Simulation summary

DFT (r2SCAN) run on B2LaNRh2 in I4/mmm finished: density of states within about 0.2 eV of the Fermi level = 0.161 states/eV per atom
r2SCAN+SOC run on AgCu2I4 in P-42m finished: density of states within about 0.2 eV of the Fermi level = 0.669 states/eV per atom
BEEF-vdW run on InPt3 in P63/mmc finished: density of states within about 0.2 eV of the Fermi level = 0.918 states/eV per atom, energy relative to the Pm-3m structure = 39.87 meV/atom
DFT (PBEsol) run on Al5Ge3 in P1 finished: density of states within about 0.2 eV of the Fermi level = 0.276 states/eV per atom, shear modulus (Hill average) = 22.47 GPa, Young's modulus (Hill average) = 59.45 GPa, Poisson's ratio (Hill average) = 0.323, longitudinal speed of sound in a polycrystal = 4.802 km/s, transverse speed of sound in a polycrystal = 2.457 km/s
r2SCAN+SOC run on Cu2GaNi2Zr in Imm2, +0.5% biaxial strain in the (001) plane finished: density of states within about 0.2 eV of the Fermi level = 0.696 states/eV per atom
r2SCAN+SOC run on CuHfIn in P63mc finished: density of states within about 0.2 eV of the Fermi level = 0.226 states/eV per atom
SCAN run on AlTiZn in Immm finished: density of states within about 0.2 eV of the Fermi level = 0.345 states/eV per atom
OFR2 run on Cu4HfIn2Ti in P4/mmm finished: density of states within about 0.2 eV of the Fermi level = 0.400 states/eV per atom
DFT-LDA run on Sb3AlN3P in P3m1, on the lattice of In3AlN3P finished: density of states within about 0.2 eV of the Fermi level = 0.361 states/eV per atom
rVV10 run on Rh5Zn in P4/mmm, +2.4% biaxial strain in the (001) plane, other dimensions held finished: density of states within about 0.2 eV of the Fermi level = 1.519 states/eV per atom, energy relative to the unstrained cell = 22.49 meV/atom, mean in-plane stress, positive in tension = 9.781 GPa
AM05 run on AgCuZr in I4mm, on the lattice of ZrPdAg finished: density of states within about 0.2 eV of the Fermi level = 0.537 states/eV per atom, mean Fermi velocity = 2.250 10⁵ m/s
DFT (r2SCAN) run on Mo3S4Se2 in Cm finished: density of states within about 0.2 eV of the Fermi level = 0.391 states/eV per atom
r2SCAN-L run on rhombohedral LaFeO3 in R-3c, -1% uniaxial strain along [0001] finished: density of states within about 0.2 eV of the Fermi level = 0.475 states/eV per atom, spin polarisation near the Fermi level = -49.31 %, largest spin moment on one atom = 3.425 μB [experiment: unstrained LaFeO3 (orthorhombic perovskite, Pnma): ordered moment 4.6 μB (for Fe)]
HSE12s run on CoPt3 in C2/m, +1.2% biaxial strain in the (001) plane finished: density of states within about 0.2 eV of the Fermi level = 0.432 states/eV per atom, spin polarisation near the Fermi level = -37.69 %, largest spin moment on one atom = 2.633 μB, energy relative to the unstrained cell = 4.134 meV/atom, mean in-plane stress, positive in tension = 3.734 GPa [experiment: unstrained CoPt3 (L1_2 ordered, Pm-3m): ordered moment 1.64 μB (for Co, bulk, chemically ordered, polarized neutron scattering)]
WC run on Sn3Te in P4/mmm (remark: doubtful) finished: density of states within about 0.2 eV of the Fermi level = 0.503 states/eV per atom, mean Fermi velocity = 7.735 10⁵ m/s
OFR2 run on MoAlB4 in P6/mmm, -2.4% uniaxial strain along [1-100] finished: density of states within about 0.2 eV of the Fermi level = 0.367 states/eV per atom, energy relative to the unstrained cell = 8.434 meV/atom, uniaxial stress, positive in tension = -13.02 GPa
DFT-LDA run on AsCsNa2 in R3m, on the lattice of CsNa2P finished: density of states within about 0.2 eV of the Fermi level = 0.221 states/eV per atom, mean Fermi velocity = 1.364 10⁵ m/s
PBEsol+SOC run on AlPt3 in Fm-3m finished: density of states within about 0.2 eV of the Fermi level = 0.680 states/eV per atom
TM run on AlN2Ti4Zn in P-6m2 finished: density of states within about 0.2 eV of the Fermi level = 0.415 states/eV per atom
HSE12s run on O4ScSr2 in I4/mmm (remark: doubtful: the average over energy may be far from the value at the Fermi level itself, and can even change the other way) finished: density of states within about 0.2 eV of the Fermi level = 0.778 states/eV per atom
DFT-LDA run on LaPd2Ti in P4/mmm finished: density of states within about 0.2 eV of the Fermi level = 0.920 states/eV per atom, mean Fermi velocity = 3.593 10⁵ m/s
vdW-DF2 run on CdGeN2 in R3m finished: density of states within about 0.2 eV of the Fermi level = 0.206 states/eV per atom, mean Fermi velocity = 1.702 10⁵ m/s
HISS run on Cr2Ir in Cmcm, +2.25% shear strain between [100] and [010] (remark: doubtful: the cells may differ in a second way, such as a distortion that only some of them made, so their differences needn't come from the stated change) finished: density of states within about 0.2 eV of the Fermi level = 0.436 states/eV per atom, energy relative to the unstrained cell = -0.981 meV/atom, shear stress = 3.031 GPa
r2SCAN+rVV10 run on Au2GeSnSr in Imm2 finished: density of states within about 0.2 eV of the Fermi level = 0.268 states/eV per atom